SCAN gives zinc-blende CdSe a computed Eg^dir of 0.91 eV. Experiment gives it a band gap of 1.7 eV (zincblende, 300 K).
revPBE+D3 predicts that wittichenite (BiCu3S3) (remark: it relaxed far from the starting structure; the highest polar mode's) has a TO phonon wavenumber at the Brillouin zone centre of 372 cm-1.
rVV10 predicts that K3Nb2AsSe11 in No. 9 has a V/N of 28.3 Å³ per atom. In the lab, K3Nb2AsSe11 (Cc) shows a volume of 27.76 Å³/atom (diffraction).
GGA-PBEsol predicts that A15 Nb3Ir has a V/N of 16.7 Å³ per atom. As measured, Nb3Ir (Pm-3n) has a volume of 16.92 Å³/atom (diffraction).
optB88-vdW predicts that RbAg2SbS4 in No. 154 has a cell parameter a of 6.671 Å and a lattice constant c of 16.765 Å. Measurements on RbAg2SbS4 (P3221) find a = 6.63, c = 16.7 Å (crystal structure determination).
rVV10 predicts that LaVO4 in P21/c has a computed Eg^dir of 3.46 eV.
vdW-DF2 gives tetragonal CsAuBr3 perovskite in I4/mmm a formation enthalpy of -0.99 eV per atom.
r²SCAN+rVV10 gives AlO(OH) in No. 31 a B0 of 180 GPa. Measurements on it find a bulk modulus of 162.9 GPa (single crystal, Brillouin scattering).
HSEsol predicts that Nb4AlC3 (niobium aluminum carbide) in No. 194 has a B0 of 246 GPa.
r²SCAN gives Li3N in P6/mmm a cell parameter a of 3.610 Å and a lattice constant c of 3.856 Å. As measured, it has a = 3.648, c = 3.875 Å (α).
r²SCAN gives intermetallic CeRhIn5 in No. 123 (remark: in its own antiferromagnetic order) a total magnetic moment per atom of 0.00 μB per atom.
an optimally tuned hybrid with spin-orbit coupling predicts that orthorhombic PbCl2 (using the r2SCAN-rVV10 relaxed structure) has a computed Eg^dir of 5.12 eV. Measurements on PbCl2 (Pnma) find a band gap of 4.88 eV (orthorhombic, 298 K).